Calculations on Cs2KScBr6 (I4/m) with r²SCAN+rVV10 yield an average volume per atom of 36.6 Å³ per atom.
With r2SCAN, we obtain for MgNiSi (P4/nmm) an average volume per atom of 14.9 Å³ per atom.
With r2SCAN, we obtain for ScNiSi2 (Cmcm) an average volume per atom of 14.7 Å³ per atom.
Calculations on K5Mn3F12 (P4/m) with r²SCAN+U yield an average volume per atom of 15.5 Å³ per atom.
Calculations on RePdPt7Pb (I4/mmm) with r2SCAN yield an average volume per atom of 15.8 Å³ per atom.
With r2SCAN, we obtain for K2Fe3S4 (Ibam) an average volume per atom of 21.4 Å³ per atom.
With r2SCAN, we obtain for LiScS2 (P2/m) an average volume per atom of 17.9 Å³ per atom.
Calculations on MgAl2SnAs4 (I-4) with r²SCAN+rVV10 yield an average volume per atom of 24.8 Å³ per atom.
Calculations on Na2MnF6 (P-31m) with r²SCAN+U+rVV10 yield an average volume per atom of 12.0 Å³ per atom.
With PBE, we obtain for Ga5As3Te3 (P1) an average volume per atom of 27.4 Å³ per atom.
Calculations on Ag2TcI6 (R-3) with r²SCAN+rVV10 yield an average volume per atom of 32.6 Å³ per atom.
With r2SCAN, we obtain for Be3OF4 (P2/m) an average volume per atom of 9.7 Å³ per atom.
Calculations on MgGa4 (Cmmm) with PBE yield an average volume per atom of 18.9 Å³ per atom.
With r2SCAN, we obtain for LaYCo10 (P6/mmm) an average volume per atom of 14.3 Å³ per atom.
Experimentally, Ta3AlC2 (P63/mmc) has a volume of 13.18 Å³/atom (293 K, diffraction). With PBE, we obtain for Ta3AlC2 (P63/mmc) an average volume per atom of 13.4 Å³ per atom.
Calculations on Cs3Cr2I3Br6 (R3m) with PBE yield an average volume per atom of 39.4 Å³ per atom.